Simulation summary

| crystal | symmetry | system | method | remark | result | measured |
|---|---|---|---|---|---|---|
| 4H-CdI₂ | - | atomically thin sheet, thickness of 2 layers | LDA (VWN) | - | calculated lowest direct bandgap 2.323 eV | CdI2 (P63mc): smallest direct gap 3.8 eV (at an unstated temperature, by optical reflectivity, on a single crystal) |
| ilmenite-type LiNbO₃ | - | Pb at the Li position (PbLi), on 1 of 8 sublattice sites | GGA-PBE | doubtful: it includes the strain energy of another functional's geometry | energy of substitution 4.17 eV | - |
| Ni₂Cu₃ | C2/m | (001) slab, 10.6 Å thick film | PW91 | - | mean density of states in a window of roughly ±0.2 eV centred on EF 0.913 states/eV per atom; electron spin polarization in an energy window around EF -39.53 %; maximum spin magnetic moment on a single atom 0.305 μB | - |
| Ge₃Si₂C | P3m1 | neutral C vacancy (VC), cell size N_atoms = 24 | r²SCAN | - | mean radial displacement of the defect's first coordination shell (positive outward) -0.228 angstrom; largest displacement of a host atom 1.547 angstrom | - |
| Zn₃CdS₄ | P4̄3m | - | GGA-PBEsol | - | density 4.425 g/cm³; average nearest-neighbor distance ⟨dNN⟩ 2.353 angstrom; a-axis length 5.473 angstrom; average distance from Cd to its 4 nearest neighbors 2.487 angstrom; average distance from Zn to its 4 nearest neighbors 2.333 angstrom | - |
| pyrite-type MgTe₂ | - | - | PBE+D3(BJ) | - | calculated lowest direct bandgap 1.090 eV | - |
| GaAlAsSb | R3m | Pb at the Al position (PbAl), on 1 of 7 sublattice sites | GGA-PBE | doubtful: it includes the strain energy of another functional's geometry | energy of substitution 1.24 eV | - |
| NbSi2 | P3212 | neutral Si-on-Nb antisite, 27-atom cell, Nb-rich | MACE-MPA-0 (machine-learned potential) | - | E_form 4.80 eV | - |